Calculated properties

| Crystal | Symmetry | Case | Method | Remark | Result | measured |
|---|---|---|---|---|---|---|
| CsHgTe | Immm | - | r²SCAN+rVV10 | - | energy of formation -0.8 eV per atom | - |
| AlHLiO$_5$P | P-1, no. 2 | - | the RPA on the volume (on r²SCAN's orbitals) | - | volume by the RPA 8.95 Å³ per atom | volume = 8.90 Å³/atom (diffraction) |
| AsBiMnO$_5$ | P-1, no. 2 | - | the RPA on the spins' coupling (on r²SCAN+U's orbitals) | too small to rank the orders | lead of parallel spins by the RPA -2 meV per magnetic atom | - |
| L21 AlHfPd$_2$ | - | - | r2SCAN | - | shear modulus 22 GPa; Young's modulus 64 GPa | - |
| wurtzite-derived orthorhombic zinc tin nitride | Pna2$_1$, no. 33 | - | AMSET (on r²SCAN's bands) | - | mobility of electrons in the cell 3882.8 cm²/(V s); mobility of holes in the cell 52.6 cm²/(V s) | - |
| O$_7$ScSi$_2$Y | P2/c, no. 13 | - | r2SCAN | - | volume 12 Å³ per atom | - |
| SbSc$_2$Sn | Cmcm, no. 63 | - | r2SCAN | - | net moment 0.0 μB per atom | - |
| Al$_2$As$_2$CaO$_7$ | R32, no. 155 | - | r2SCAN | - | density 3.41 g/cm³; energy above competing phases 18 meV/atom; cohesive energy 5.41 eV/atom | - |
| OSnTi$_3$ | Cmcm, no. 63 | - | r2SCAN | - | bulk modulus 146 GPa | - |
| potassium cuprate(III) | Cmcm, no. 63 | - | r²SCAN+U | - | volume 17 Å³ per atom | volume = 17.33 Å³/atom (diffraction) |
| PbSnTe2 | P4/mmm | - | r²SCAN+rVV10 | - | volume 33 Å³ per atom | - |
| chlorogermane | Cmc2$_1$, no. 36 | - | rev-vdW-DF2 | - | volume 16 Å³ per atom | - |
| As$_2$MgNd$_2$O$_2$Zn | P-4m2, no. 115 | - | HSE06 | 4f levels left out | computed least direct gap 1.78 eV | - |
| B$_3$Mn$_8$Si$_2$ | Pmmn, no. 59 | - | r2SCAN | - | density 6.23 g/cm³; energy above competing phases 65 meV/atom; cohesive energy 4.45 eV/atom; states at Fermi level 0.37 per eV per atom | - |
| BeCsScSe$_3$ | Cmcm, no. 63 | - | HSE06 | - | computed band gap 2.6 eV | - |
| ordered AgI$_{1.5}$Cl$_{0.5}$ | P-1, no. 2 | - | r²SCAN+rVV10 | - | shear modulus 6 GPa; Young's modulus 17 GPa | - |
| Al$_3$AuSc$_4$ | P4/mmm, no. 123 | (001) slab | r2SCAN | - | surface energy 1.6 J/m² | - |
| Ba$_4$Nb$_2$O$_9$ | P321, no. 150 | - | r2SCAN | - | net moment 0.0 μB per atom | - |
| wolframite-type ScNbO4 | P2/c | - | r2SCAN | - | shear modulus 69 GPa; Young's modulus 184 GPa | - |
| antimony trifluoride | Ama2, no. 40 | - | r²SCAN+rVV10 | - | density 4.80 g/cm³; energy above competing phases -81 meV/atom; cohesive energy 3.84 eV/atom | density = 4.379 g/cm³ (orthorhombic, 294 K), cohesive energy = 3.66 eV per atom (heats of formation) |
| GaScTc | Imma, no. 74 | (110) slab | r2SCAN | - | work function 3.8 eV | - |
| CrRhTi$_2$ | P4/mmm, no. 123 | (110) slab | r2SCAN | - | work function 4.3 eV | - |
| As$_2$GaNi$_7$ | I4/mmm, no. 139 | - | r2SCAN | - | energy of formation -0.3 eV per atom | - |
| F$_2$Hg$_3$S$_2$ | I2$_1$3, no. 199 | - | QSGW | - | computed band gap 4.2 eV | - |
| Mg$_2$P$_3$SbSi$_2$ | C2, no. 5 | - | AFQMC on cohesion (against r²SCAN) | - | correction by AFQMC to the cohesive energy 0.06 eV per atom | - |
| VWO4 | Pbcn | - | HSE06 | - | net moment 0.0 μB per atom | - |
| 1T-vanadium diselenide | - | - | PBEsol+DMFT at 600 K with a fixed double counting, paramagnetic | - | paramagnet's gap by DMFT 0.0 eV; mass enhancement by DMFT 1.62; electronic heat capacity coefficient γ by DMFT, per formula unit 12.3 mJ/(mol K²); largest instantaneous local moment along one axis by DMFT 1.93 μB; paramagnet's largest lasting local moment along one axis by DMFT 0.63 μB | - |
| BaRu2O6 | P-31m | double counting: following, kelvin: 600 | r²SCAN+DMFT at 600 K, paramagnetic | - | paramagnet's gap by DMFT 0.0 eV; paramagnet's largest lasting local moment along one axis by DMFT 0.85 μB; largest instantaneous local moment along one axis by DMFT 1.85 μB | - |
| Zn2TeSe | R3m | - | r2SCAN | - | volume 26 Å³ per atom | - |
| beryllium selenate | I-4, no. 82 | - | HSE06 | - | computed least direct gap 6.92 eV | - |
| cubic magnesium hexafluorozirconate | - | - | HSE06 | - | computed least direct gap 9.15 eV | - |
| O3-potassium chromium disulfide | - | u: 2.2, j: 0.43, bands: r2scan, kelvin: 600 | r²SCAN+DMFT on the frontier bands at 600 K with U = 2.2 eV and J = 0.43 eV, paramagnetic | - | paramagnet's gap by DMFT on the frontier bands 2.3 eV; paramagnet's lasting local moment along one axis by DMFT on the frontier bands 3 μB | - |